Crystal; Symmetry; System; Theory; Remark; Result; experimental value
graphite (C); P63/mmc; +4.5% shear strain between [1-100] and [11-20]; rev-vdW-DF2; -; "average nearest-neighbor distance ⟨dNN⟩ 1.403 Å; smallest first-neighbour distance of carbon 1.403 Å; largest C–ligand distance in the first coordination shell 1.445 Å"; -
calcium magnesium antimonide CaMg2Sb2; No. 164; (0001) in-plane biaxial strain of -0.5%; DFT (LDA); -; atomic volume 27 Å³/atom; unstrained CaMg2Sb2 (P-3m1): volume 28.51 Å³/atom (diffraction)
VNbC; P3m1; on the lattice of TaNbC; DFT (r2SCAN); -; bulk modulus B0 128 GPa; -
YTaS4; P2/c; -; rSCAN; doubtful: it includes the strain energy of another functional's geometry; E_f -1.6 eV atom⁻¹; -
Al4Sb3As; P-43m; -; revPBE+D3(BJ); -; calculated band-gap energy 0.9 eV; -
PdAg2Sn intermetallic; No. 225; -; DFT (PBEsol); doubtful: the cell is unstable against strain in DFT; "stiffness matrix element C11 105.7 GPa; stiffness matrix element C12 127.1 GPa; stiffness matrix element C44 62.04 GPa"; -
yttrium platinum arsenide YPtAs; No. 216; lattice parameters set to YPtSb values; DFT (r2SCAN); -; calculated band-gap energy 0.0 eV; -
NbCo2Cu; P4/mmm; -; DFT (PBEsol); -; lowest optical-branch frequency at the BZ center (negative for an imaginary mode) 145.3 cm-1; -
MgAl2O4 spinel; No. 227; -; PET-OMat-S (machine-learned potential); -; "average κL at room temperature 29.09 W/mK; average κL at room temperature (isotopically pure) 29.47 W/mK"; thermal conductivity 15 W/(m K) (ceramic)
sodium telluride Na2Te; No. 225; (001) in-plane biaxial strain of -1.6%; DFT (PBEsol); -; "lowest optical-branch frequency at the BZ center (negative for an imaginary mode) 142.2 cm-1; average κL at room temperature 4.074 W/mK; lattice contribution to the thermal conductivity normal to the c axis at room temperature 4.081 W/mK; lattice thermal conductivity κL along c at room temperature 4.059 W/mK; average κL at room temperature (isotopically pure) 4.121 W/mK"; -
GeSi7; No. 156; -; DFT (r2SCAN); -; calculated band-gap energy 0.6 eV; -
bcc Mo; -; under 5 GPa pressure; DFT (r2SCAN); -; atomic volume 15 Å³/atom; Mo (Im-3m) at ambient pressure: volume 15.57 Å³/atom (diffraction)
TiWN; P3m1; -; DFT (PBEsol); without LO-TO splitting; highest Γ-point phonon frequency 612 cm-1; -
alpha-Ca; -; (001) in-plane biaxial strain of -3%; DFT (r2SCAN); -; "in-plane ρλ product 12.75 10⁻¹⁶ Ω m²; c-axis resistivity scaling figure of merit (ρ0λ) 13.21 10⁻¹⁶ Ω m²; E_strain 5.135 meV per atom; mean in-plane normal stress in the tension-positive convention -0.704 GPa"; -
CsCl-type TaMo; -; -; DFT (LDA); -; bulk modulus B0 257 GPa; -
delta-TiCu; No. 123; -; DFT (PBE); -; atomic volume 14 Å³/atom; volume 14.08 Å³/atom (diffraction)
antifluorite Rb2S; Fm-3m; +1.6% biaxial strain in the (001) plane, other dimensions held; MS2; -; electron effective mass m* 0.37 m_0; -
gamma-TiAl; -; under 6 GPa pressure; DFT (LDA); -; "N(E) within ~0.2 eV of EF 0.879 states/eV per atom; mean Fermi speed 3.773 10⁵ m/s"; -
Zn2SSe; P3m1; +1.6% biaxial strain in the (0001) plane; DFT (PBEsol); -; "lattice parameter a 3.937 Å; lattice parameter c 6.308 Å; ρ_calc 4.742 g/cm3; average nearest-neighbor distance ⟨dNN⟩ 2.362 Å; smallest first-neighbour distance of selenium 2.427 Å; largest Se–ligand distance in the first coordination shell 2.449 Å"; -
rock-salt NaBr; Fm-3m; -1.5% biaxial strain in the (110) plane; DFT (PBEsol); -; "reciprocal of the direction-averaged inverse hole effective mass 0.981 m_0; E_strain 1.551 meV per atom; mean in-plane normal stress in the tension-positive convention -0.637 GPa"; -
cubic GaP; -; -; DFT (PBEsol); -; calculated direct gap Eg,dir 1.798 eV; smallest direct gap 2.74 eV
wurtzite SiC; -; (10-10) in-plane biaxial strain of -2.25%; DFT (r2SCAN); -; calculated band-gap energy 2.6 eV; unstrained SiC (2H, P63mc): band gap 3.3 eV (indirect)
delafossite AgInO2; -; (0001) in-plane biaxial strain of +3.6%; GLLB-SC; -; electron effective mass m* 0.34 m_0; -
delta-AuSn; P63/mmc; -; PBE+D3(BJ); -; "N(E) within ~0.2 eV of EF 0.331 states/eV per atom; mean Fermi speed 11.44 10⁵ m/s"; -